First-principles data

potassium hexachlorotantalate(IV) (K₂TaCl₆) (space group I4/mmm, #139) by DFT-PBE → volume 28.5 Å³ per atom; vs expt.: K2TaCl6 (Fm-3m): volume = 27.72 Å³/atom (293 K, diffraction)
NbZrO₄ (space group P4/mmm, #123) by MACE-MPA-0 (machine-learned potential) → volume 11.0 Å³ per atom
yttrium monoaluminate (YAlO₃) (space group R-3c, #167) by PET-OMat-S (machine-learned potential) → volume 10.4 Å³ per atom; vs expt.: YAlO3 (P63/mmc): volume = 12.34 Å³/atom (diffraction)
K2PO3F (space group Pnma) by DFT-PBEsol → volume 16.2 Å³ per atom; vs expt.: volume = 16.29 Å³/atom (diffraction)
MoSTe (space group P3m1, #156) by PBE+D3(BJ) → volume 20.3 Å³ per atom
BaAgBi (space group P6₃/mmc, #194) by SevenNet-l3i5+D3(BJ) (machine-learned potential) → volume 32.4 Å³ per atom; vs expt.: volume = 32.17 Å³/atom (293 K, diffraction)
ordered NiGe₀.₁₂₅Si₀.₈₇₅ (space group Pm, #6) by DFT-PBE → volume 12.4 Å³ per atom
ordered AlP₀.₅As₀.₅ (space group P-4m2, #115) by GFN1-xTB (tight binding) → volume 21.4 Å³ per atom